crystal & space group & case & theory & remark & theoretical band gap [eV] & lab value \\
\hline
double perovskite Ba2CoWO6 & - & - & PBE+D3 & - & 0.00 & band gap = 2.46 eV (powder, diffuse reflectance) \\
anatase TiO2 & - & - & HSE06+D3 & - & 3.70 & band gap = 3.2 eV (anatase, bulk) \\
monoclinic Sm2O3 & - & - & HSEsol & 4f levels left out & 5.24 & Sm2O3 (B-form, C2/m): optical gap = 5.04 eV (film, 298 K, UV absorption edge) \\
cubic perovskite TlMnCl3 & Pm-3m & - & revTPSS & - & 2.82 & - \\
rock-salt BaS & Fm-3m & lattice parameters and atomic positions from r2SCAN+rVV10 & G₀W₀@PBE & - & 3.66 & band gap = 3.8 eV (rock salt) \\
calcite-type CdCO3 & - & - & HSE06 & - & 4.64 & - \\
rhombohedral InSe & - & - & HSEsol & - & 1.19 & band gap = 1.32 eV (rhombohedral, indirect) \\
monoclinic In2 Na2 S6 Si1 & Cc & using the r²SCAN-relaxed structure & an optimally tuned hybrid with spin-orbit coupling & - & 4.37 & band gap = 3.27 eV (monoclinic) \\
tetragonal As2 Zn3 & P4_2/nmc & - & B3LYP & - & 0.92 & As2 Zn3 (I41/acd): band gap = 1.0 eV \\
monoclinic Cl5 Pb2 Rb1 & P2_1/c & - & HSEsol & - & 4.50 & band gap = 4.83 eV (monoclinic) \\
rock-salt CoO & - & - & PBE+D3 & D3 may have made this false & 0.00 & - \\
rhombohedral Bi2 Mn1 Te4 & R-3m & - & revPBE+D3 & D3 may have made this false & 0.18 & band gap = 0.17 eV (single crystal, 30 K, infrared interband onset) \\
triclinic K1 Sb1 Se2 & P-1 & - & rev-vdW-DF2 & - & 1.28 & - \\
MgAl2O4 spinel & Fd-3m & - & AM05 & - & 5.30 & - \\
monoclinic Se3 Zr1 & P2_1/m & lattice parameters and atomic positions from r2SCAN+rVV10 & G₀W₀@r2SCAN & - & 1.30 & optical gap = 1.25 eV (Se3 Zr1 type) \\
tetragonal BaC2 & I4/mmm & - & r2SCAN0 & - & 3.79 & - \\